Calculations on FeCo5Ga2 (space group I4/mmm) with r2SCAN yield a largest atomic moment of 3.04 μB, a magnetisation of 1.37 T, a size of the spin polarisation at Fermi level of 17 % and a lead of parallel spins over the best other order of 22 meV per magnetic atom.
Calculations on SrNbO3 (space group Pnma) with r2SCAN yield a net moment of 0.00 μB/atom.
Calculations on CeMn2Si2C (space group P4/mmm) with r2SCAN yield a volume of 14.2 Å³/atom.
Calculations on Y2SiTe (space group R-3m) with r²SCAN+rVV10 yield a bulk modulus of 66 GPa.
Calculations on MAX-phase Ti2GeC with r2SCAN yield a logarithmic mean energy of the phonons that couple in r2SCAN of 24.6 meV, a London penetration depth without defects in r2SCAN of 49 nm, a coherence length without defects in r2SCAN of 2860 nm and a product of λ and the phonons' mean square energy in r2SCAN of 466 meV².
Calculations on MgNi2O3 (space group Immm) with r2SCAN yield a shear modulus of 113 GPa and a Young's modulus of 286 GPa.
With r2SCAN, we obtain for LaZrTa3O11 (space group C2) a net moment of 0.00 μB/atom.
When Cu0.5Ni0.5 (alloy, Fm-3m) is measured, the Young's modulus is 200 GPa (film, homogeneous annealed foil, (111) texture, in-plane, microtensile test). Calculations on L11 NiCu (space group R-3m) with PBEsol yield a shear modulus of 85 GPa and a Young's modulus of 223 GPa.
With a photovoltaic cell's simulation (drift-diffusion from r²SCAN+rVV10 and HSE06, with an input set by hand), we obtain for NaSrAsS4 (space group Ama2) (light: 405, lifetime: 1, gap: HSE06, bands: semilocal, shift: -0.33) (remark: with an input set by hand) a cell efficiency under the laser at 405 nm of 31.0 %, an open-circuit voltage under the laser at 405 nm of 1.87 V, a short-circuit current per watt under the laser at 405 nm of 249 mA/W and a fill factor under the laser at 405 nm of 67 %.
With r2SCAN, we obtain for HfTaP (space group Pnma) a density of 13.03 g/cm³, an energy above competing phases of -53 meV/atom, a cohesive energy of 6.97 eV/atom and a states at Fermi level of 0.45 per eV per atom.
Calculations on Zr8Bi (space group Cmcm) with r2SCAN yield a density of 7.40 g/cm³, a cohesive energy of 5.40 eV/atom and a states at Fermi level of 1.006 per eV per atom.
Calculations on CaSeO4 (space group I41/a) with AFQMC on cohesion (with the RPA's size correction) yield a cohesive energy by AFQMC of 4.448 eV per atom and a share of the cohesive energy that comes from correlation of 48 %.
With r2SCAN, we obtain for a (01-12)-oriented ErMg3Ni8 surface (space group R3m) (without spin polarization) a surface energy of 1.86 J/m2.
With r2SCAN, we obtain for K2Fe5Se5 (space group I4/m) a volume of 22.8 Å³/atom.
Calculations on BaSrMgAs2 (space group Cmc2_1) with r²SCAN+rVV10 yield a bulk modulus of 41 GPa.
Calculations on K2NaOBr (space group P4/mmm) with r²SCAN, harmonic yield a lowest optical phonon at Γ (negative if imaginary) by r2SCAN of 36 cm⁻¹, a highest phonon at Γ without the LO shift by r2SCAN of 417 cm⁻¹, a lowest phonon among the waves that double the cell (negative if imaginary) by r2SCAN of -41 cm⁻¹, a most imaginary phonon (negative, or 0 if there is none) by r2SCAN of -41 cm⁻¹ and a top of the phonon spectrum by r2SCAN of 455 cm⁻¹.
Calculations on Ba3SrCa2Mo2O12 (space group P-4m2) with HSE06 yield a theoretical band gap of 3.44 eV.
With r2SCAN, we obtain for Sr4RuNbO8 (space group Cmmm) an energy of formation of -2.79 eV/atom.
Calculations on Na3BiO4 (space group P2/c) (light: sun, lifetime: 1, gap: G0W0, bands: semilocal) with AMSET (on r²SCAN's bands) yield a mobility of electrons in the cell of 42.4 cm²/(V s) and a mobility of holes in the cell of 1.0 cm²/(V s).
Calculations on RhPdSn (space group Pnma) with r2SCAN yield an energy of formation of -0.46 eV/atom.
With r²SCAN+rVV10, we obtain for BiInO2 (space group P6_3/mmc) an energy of formation of -1.42 eV/atom.
Calculations on MgTiN2 (space group R-3m) with r²SCANh yield an energy of formation of -1.59 eV/atom.
Calculations on Na2CuO2 (space group Cmc2_1) with r2SCAN yield a volume of 12.1 Å³/atom.
With HSE06, we obtain for Cs2Ni2CoSe4 (space group P-1) a theoretical band gap of 2.06 eV.
Calculations on K2Cu(CO3)2 (space group Fdd2) with r²SCAN+rVV10 yield a theoretical band gap of 1.65 eV.
Calculations on Pt4SeS3 (space group P-4m2) with r2SCAN yield a volume of 19.4 Å³/atom.
With r2SCAN, we obtain for Bi2FeO6 (space group C2/c) a density of 7.72 g/cm³, an energy above competing phases of 67 meV/atom and a cohesive energy of 4.06 eV/atom.
Calculations on Y2MnFeO6 (space group P21/c) (transition: Curie) with HSE06 fit to orders, Monte Carlo yield a Curie temperature by the fit to orders in HSE06 of 168 K.
With HSE06, we obtain for InAl2N3 (space group Cmc2_1) a theoretical band gap of 3.03 eV.
With PBEsol+U+V (U and V by linear response), we obtain for CuMn2(PO4)3 (space group P-1) (element: Mn) a largest moment of an atom by PBEsol+U+V of 3.34 μB.
Experimentally, Ni2ScSbO6 (R3) has an ordered moment of 1.87 μB (for Ni, in a helical model with equal moments, at 1.7 K, by neutron diffraction, on a powder). Calculations on Ni2ScSbO6 (space group R3) with r2SCAN yield a largest atomic moment of 1.61 μB, a magnetisation of 0.00 T and a lead of parallel spins over the best other order of -26 meV per magnetic atom.
Calculations on MgB2O4 (space group I-4) with r2SCAN yield a volume of 8.3 Å³/atom.